DFT-HSE06 predicts that cubic F₆Rb₃Y (space group Ia3̄, cubic) has a calculated lowest direct bandgap of 7.81 eV.
DFT-r2SCAN predicts that cubic Ru₂Zr (space group Fd3̄m, cubic) has an average volume per atom of 16.4 Å^3/atom. Experimentally, Ru2Zr (P63/mmc) has a volume of 16.23 Å³/atom (diffraction).
HSEsol predicts that monoclinic Ag₇Al₆Te₃₂Tl₃Zn₁₆ (space group Cm, monoclinic) (NM calculation) has an average volume per atom of 29.6 Å^3/atom.
DFT-r2SCAN gives a (110) slab of triclinic F₂₇H₂₄Mg₈N₆RuTl₃ (space group P1, triclinic) (remark: may be polar) a surface energy γ of 0.75 J m-2.
DFT-r2SCAN gives Ac2GaN3 (space group C2/c) a bulk elastic modulus of 122 GPa.
derived from HSE06, and from the study of self-trapping (r2SCAN+rVV10, with the carrier's self-interaction removed), with any spin-orbit correction predicts that orthorhombic ClF₃Ge₂ (space group P2₁2₁2₁, orthorhombic) has a calculated separation of the self-trapped hole level from the CBM (any SOC correction included in the gap) of 1.84 eV.
DFT-r2SCAN predicts that hexagonal C₄PtSr (space group P6/mmm, hexagonal) has a density of 6.00 g cm⁻³, a decomposition energy (negative if stable) of 68 meV/atom, a cohesive energy (E_coh) of 6.57 eV atom⁻¹ and an electronic DOS g(EF) of 0.39 per eV per atom.
DFT-r2SCAN predicts that a (101) slab of tetragonal Al₄Cu₂Li₄Se₁₆Zn₇ (space group I4̄2m, tetragonal) (remark: may be polar) has a surface energy γ of 0.53 J m-2.